F2GaO6ScSe2 (No. 6) by DFT-PBEsol -> formation energy per atom -1.9 eV per atom
CuTa5 (No. 65) by DFT-PBEsol (remark: without LO-TO splitting) -> maximum zone-center phonon frequency (no LO-TO splitting) 185 1/cm
PdRhTi4 (No. 123), (001)-plane biaxial strain: -3%, cell clamped out of plane by SCAN -> density of electronic states g(E) within roughly 0.2 eV on either side of the Fermi level 0.548 states/eV per atom
CsGeAs (P3m1) by PET-OMat-S (machine-learned potential) -> second-order elastic constant C44 13.85 GPa, Poisson's ratio (Voigt–Reuss–Hill average) 0.358, longitudinal wave speed c_L in a polycrystal 2.708 km/s, aggregate shear-wave velocity V_S 1.272 km/s, Debye temperature derived from elastic moduli 133.7 K
HfS3SeZr (No. 6), -1% axial strain in the [001] direction by HSE06+D3 -> maximum first-shell bond length around sulfur 2.559 Å, mean ε_trans 0.155 %
GdIr (P63/mmc) by HISS -> cell volume per atom 23 A^3/atom
Ru2Sb2Y (No. 139) by DFT (r2SCAN) (remark: without LO-TO splitting) -> maximum zone-center phonon frequency (no LO-TO splitting) 261 1/cm
Ge3Si5 (P-43m) by MS2 (remark: doubtful: it includes the strain energy of another functional's geometry) -> formation energy per atom 0.0 eV per atom
AgAl3Zr4 (No. 139) by r2SCAN+D3(BJ)-ATM -> density of electronic states g(E) within roughly 0.2 eV on either side of the Fermi level 0.776 states/eV per atom
Al5Mo3 (No. 42), constrained to the Ti3Al5 lattice by SCAN -> density of electronic states g(E) within roughly 0.2 eV on either side of the Fermi level 0.444 states/eV per atom
FeSi (Pm-3m), +3% biaxial strain in the (001) plane by PET-MAD-S 1.6 (machine-learned potential) -> cell volume per atom 11 A^3/atom
Bi2EuLi3S6 (No. 12) by DFT-PBEsol -> bulk modulus K 45 GPa
AlSe3Sn (No. 162) by DFT (LDA) (remark: without LO-TO splitting) -> maximum zone-center phonon frequency (no LO-TO splitting) 324 1/cm
Zn4OTe3 (P-43m) by SevenNet-0 (machine-learned potential) -> formation energy per atom -0.6 eV per atom
zinc-blende ZnS, (110)-plane biaxial strain: +2%, cell clamped out of plane by Stillinger-Weber (force field) -> total energy per atom referenced to zero strain 7.566 meV per atom, mean in-plane normal stress in the tension-positive convention 2.924 GPa
MoNi4 (No. 166) by DFT (r2SCAN) -> formation energy per atom 0.2 eV per atom
AuMnS2 (R-3m) by DFT-PBEsol -> cell volume per atom 16 A^3/atom
Ag2CuS4Si (No. 82) by DFT-PBEsol -> lowest ω_opt(Γ) (< 0 if imaginary) 44.28 1/cm, phonon contribution to the basal-plane electrical resistivity at 300 K 126.5 μΩ cm, phonon-limited resistivity along the c axis at 300 K 151.6 μΩ cm, λ_ep 0.652, electron mean free path at 300 K 1.854 nm
epsilon-dititanium nitride (No. 136) by hybrid DFT (HSE06) -> cell volume per atom 12 A^3/atom [measured: volume 12.37 Å³/atom (diffraction)]
FGeLaN2 (No. 63), -2.4% axial strain in the [100] direction by PET-OMat-S (machine-learned potential) -> cell volume per atom 16 A^3/atom
In4SbPBi2 (I-4) by vdW-DF3-opt2 (remark: without LO-TO splitting) -> maximum zone-center phonon frequency (no LO-TO splitting) 281 1/cm
B2HfZr (No. 38) by MACE-MPA-0 (machine-learned potential) -> cell volume per atom 13 A^3/atom
CdLiNaS3SeSn (No. 1) by DFT-PBEsol -> one-third of the trace of the high-frequency dielectric tensor 5.165, static refractive index n(0) averaged over directions 2.273
AgAuSn2 (No. 123) by DFT (LDA) -> bulk modulus K 92 GPa
AuTa2 (No. 69) by hybrid DFT (HSE06) -> calculated band gap 0.0 eV
Cd2MgS3 (No. 156), -3% equibiaxial strain in (0001) by HLE16 -> calculated band gap 2.9 eV
Cd2OSe (I-42d) by WC -> formation energy per atom -0.8 eV per atom
Al2CuTi (No. 123) by DFT (r2SCAN) -> density of electronic states g(E) within roughly 0.2 eV on either side of the Fermi level 0.443 states/eV per atom, average Fermi velocity 4.825 10⁵ m/s, direction-averaged ω_p 4.668 eV, ab-plane unscreened plasma frequency 4.376 eV, bare c-axis plasma frequency ω_p,c 5.204 eV, direction-averaged ρλ 13.09 10⁻¹⁶ Ω m²
HfPdZnSi2 (I-4m2) by hybrid DFT (HSE06) -> formation energy per atom -0.5 eV per atom
CuAu-I-type MnPt, uniaxial [001] strain of +1.6%, laterally clamped by PBEsol+DMFT -> largest lasting magnetic moment of any d shell in the paramagnetic regime 3.959 μ_B, max. d-shell μ_inst 4.059 μ_B
zinc-blende boron monophosphide, -3% equibiaxial strain in (110) by PET-OMat-S (machine-learned potential) -> total energy per atom referenced to zero strain 27.31 meV per atom, mean in-plane normal stress in the tension-positive convention -13.02 GPa
NNi3Sn (No. 221), -1.5% equibiaxial strain in (111) by DFT-PBEsol -> cell volume per atom 11 A^3/atom